trigonal Sn2SSeTe2 (P3m1) | DFT (LDA) | volume per atom: 25 Å^3/atom
ringwoodite (Mg2SiO4) | DFT (r2SCAN) | formation enthalpy: -3.1 eV per atom; vs lab value: formation enthalpy = -513.3 kcal/mol (spinel, 298 K)
TiSi2-type RuAl2 | PET-OMAD-S (machine-learned potential) | volume per atom: 14 Å^3/atom
tetragonal Co2AlSi (P4/mmm) | GAM | magnetization M: 0.3 μ_B/atom
Li2GeS3 (Imm2) | hybrid DFT (HSE06) | mass per unit volume: 2.510 g/cm^3 | nearest-neighbor distance averaged over all atoms: 2.259 angstrom | lattice parameter along the a axis: 3.690 angstrom | cell length b: 11.54 angstrom | unit-cell parameter c: 5.680 angstrom | mean S-site bond distance (CN = 4): 2.363 angstrom
NbOsSb (F-43m) | revTPSS (remark: doubtful: the gap is so narrow that the bands may be inverted) | hole effective mass (harmonic mean over directions): 0.524 m_0
monoclinic BeZn5SSe5 (Pm) | DFT-PBEsol | lowest zone-center optical phonon frequency (negative if imaginary): 49.42 1/cm | mean electronic dielectric constant ε_∞: 6.960 | orientationally averaged refractive index in the long-wavelength limit: 2.638
orthorhombic La2Co4SbAs3 (Amm2) | hybrid DFT (HSE06) (remark: doubtful: the cell isn't fully relaxed) | calculated VBM–CBM gap: 0.0 eV
cubic NaLiTe (F-43m) | DFT (r2SCAN) | volume per atom: 28 Å^3/atom; vs lab value: NaLiTe (Pnma): volume = 25.07 Å³/atom (diffraction)
rhombohedral SrCaS2 (R-3m) | AM05 | bulk modulus B_0: 55 GPa
monoclinic YScIn2N4 (P2/m) | DFT (r2SCAN) | volume per atom: 13 Å^3/atom
cubic ZrPdSn (F-43m), -1% biaxial strain in the (111) plane | DFT-PBEsol | energy relative to the unstrained structure: 3.436 meV/atom | average in-plane stress (tensile positive): -2.524 GPa
orthorhombic InAlPAs (Pmm2), -2.4% biaxial strain in the (010) plane | BEEF-vdW | energy relative to the unstrained structure: 11.82 meV/atom | average in-plane stress (tensile positive): -3.192 GPa
monoclinic In3AlNAs3 (Cm) | HSEsol | volume per atom: 23 Å^3/atom
orthorhombic MoPt (Amm2) | DFT-PBEsol (remark: without LO-TO splitting) | top zone-centre optical mode: 228 1/cm
NiAg8 (I4/mmm) | hybrid DFT (HSE06) | calculated VBM–CBM gap: 0.0 eV
tetragonal Mg2AgInSe4 (I-42m), -1.5% biaxial strain in the (100) plane | DFT (r2SCAN) | energy relative to the unstrained structure: 1.679 meV/atom | average in-plane stress (tensile positive): -0.668 GPa
trigonal Pt3Zn2Sb (P-3m1) | SevenNet-l3i5 (machine-learned potential) | formation enthalpy: -0.3 eV per atom
orthorhombic Nb2WCN2 (Amm2), +4.5% shear strain between [010] and [001] | hybrid DFT (HSE06) | electronic density of states near the Fermi level (within about 0.2 eV): 0.083 states/eV per atom | energy relative to the unstrained structure: 15.58 meV/atom | shear stress: 10.37 GPa
Mg3Be3Se4Te2 (P3m1) | hybrid DFT (HSE06) | formation enthalpy: -0.9 eV per atom
tetragonal BaRu2Sb2 (I4/mmm) | DFT-PBEsol | electronic density of states near the Fermi level (within about 0.2 eV): 0.386 states/eV per atom
NbRhPb (F-43m) | PET-OMAD-S (machine-learned potential) | bulk modulus B_0: 143 GPa
tetragonal B2AsP (P-4m2), 2 + 2 superlattice | hybrid DFT (HSE06) | calculated VBM–CBM gap: 1.7 eV
kesterite-type Cu2ZnSnSe4, -2% biaxial strain in the (001) plane | DFT-PBEsol | volume per atom: 22 Å^3/atom; vs lab value: unstrained Cu2ZnSnSe4 (I-42m): volume = 22.93 Å³/atom (diffraction)